First-principles data

ScLaCrGa6 [F-43m, No. 216] by PET-OMat-S (machine-learned potential) → formation enthalpy -0.39 eV/atom
As2S3 (arsenic trisulfide) [C2/m, No. 12] by rVV10 → frequency of the lowest Γ-point optical mode (negative values denote imaginary frequencies) 57.39 cm-1
CuAu-ordered AlInAs2, +1.6% axial strain along [110] at fixed cross-section by GGA-PBE → direction-averaged hole mass m_h (harmonic mean) 0.105 m_0
Cd2Hg2ZnTe5 [R3m, No. 160], (0001) plane strained biaxially by +0.75% by GGA-PBE → out-of-plane strain normal to (0001) -0.528 %
Ag2PdBr4 [P4/mmm, No. 123], fixed K2PdBr4 cell by r²SCAN → average electron effective mass 0.83 m_0
PdNi [R-3m, No. 166], (0001) in-plane biaxial strain of +1.5%, no out-of-plane cell relaxation by SevenNet-0 (machine-learned potential) → energy relative to the unstrained structure 6.115 meV atom⁻¹, direction-averaged in-plane stress σ_ip (positive for tension) 4.663 GPa
NaSbO3 (sodium antimonate) [P4/mbm, No. 127] by r²SCAN → formation enthalpy -1.78 eV/atom
AgCuGa2Se4 [I-4, No. 82], (001) plane strained biaxially by -1% by GGA-PBEsol → out-of-plane strain normal to (001) 1.300 %
Sr2HfTiO6 [I4/m, No. 87] by revTPSS (remark: doubtful: it includes the strain energy of another functional's geometry) → formation enthalpy -3.29 eV/atom
cubic hafnium(IV) nitride, (111) in-plane biaxial strain of +2%, no out-of-plane cell relaxation by GGA-PBE (remark: doubtful) → energy relative to the unstrained structure 11.48 meV atom⁻¹
MgCdZnTe3 [P3m1] by PBE+D3 → calculated E_gap 0.00 eV
CoNiZnSn [P4mm, No. 99] by GGA-PBE → density of states within about 0.2 eV of the Fermi energy 0.539 states/eV per atom, average v_F 4.408 10⁵ m/s, spin polarization P close to the Fermi level 5.64 %, highest spin magnetic moment among all atomic sites 0.762 Bohr magnetons
27R-SiC [R3m], +3% biaxial strain in the (0001) plane by HSE → calculated E_gap 2.74 eV; vs expt.: unstrained SiC (4H, P63mc): band gap = 3.27 eV
TaWTi6C8 [P2/m], -1.5% uniaxial strain along [010] by MACE-MPA-0 (machine-learned potential) → V/N 10.2 Å3/atom
Li2ZrTeO6 [R3, No. 146], (0001) plane strained biaxially by -1.6% by PBE0 → calculated E_gap 5.42 eV; vs expt.: unstrained Li2ZrTeO6 (R3): band gap = 4.06 eV
SnGeS4 [P-3m1, No. 164] by r2SCAN+rVV10 → direction-averaged hole mass m_h (harmonic mean) 0.869 m_0
Ga2AlP3 [P3m1], +1% biaxial strain in the (0001) plane by GFN1-xTB (tight binding) (remark: without LO-TO splitting) → top zone-centre optical mode 378 cm-1
beta-MoB2 [R-3m] by LDA → density of states within about 0.2 eV of the Fermi energy 0.309 states/eV per atom
Mn6PtNi5 [P2/m, No. 10], (010) plane strained biaxially by -3.6% by GGA-PBEsol → density of states within about 0.4 eV of the Fermi energy 0.724 states/eV per atom, spin polarization P close to the Fermi level -29.49 %, highest spin magnetic moment among all atomic sites 3.521 Bohr magnetons
Li2BiAsF12 [P-1, No. 2] by GGA-PBE → formation enthalpy -2.27 eV/atom
SnTe [Pm-3m] by LDA → density of states within about 0.2 eV of the Fermi energy 0.634 states/eV per atom, average v_F 8.549 10⁵ m/s, energy difference ΔE vs. the rock salt (B1) structure 206.2 meV atom⁻¹, VRH shear modulus G 13.99 GPa, Hill-averaged Young's modulus 38.53 GPa, Poisson's ratio (Voigt–Reuss–Hill average) 0.377; vs expt.: SnTe (Fm-3m): shear modulus = 20.8 GPa (isotropic average of measured elastic constants), Young's modulus = 51.2 GPa (ultrasonic pulse echo), Poisson's ratio = 0.267 (isotropic average of measured elastic constants)
Ta2O4S [C2/m, No. 12], 3 GPa by GGA-PBEsol → longest O–X distance (X = first-shell neighbor) 1.922 Å, volume change -2.596 %
2H-tungsten diselenide [P6_3/mmc, No. 194], (0001) plane strained biaxially by +0.75% by rev-vdW-DF2 → direction-averaged hole mass m_h (harmonic mean) 0.857 m_0, energy relative to the unstrained structure 1.521 meV atom⁻¹, direction-averaged in-plane stress σ_ip (positive for tension) 1.633 GPa; vs expt.: WSe2 (monolayer, P63/mmc): hole mass = 0.45 m_e (monolayer, temperature dependence of Shubnikov-de Haas oscillation amplitude)
SnSiGe2 [P-4m2, No. 115], under uniaxial strain of -2% in the [100] direction by rSCAN → V/N 24.6 Å3/atom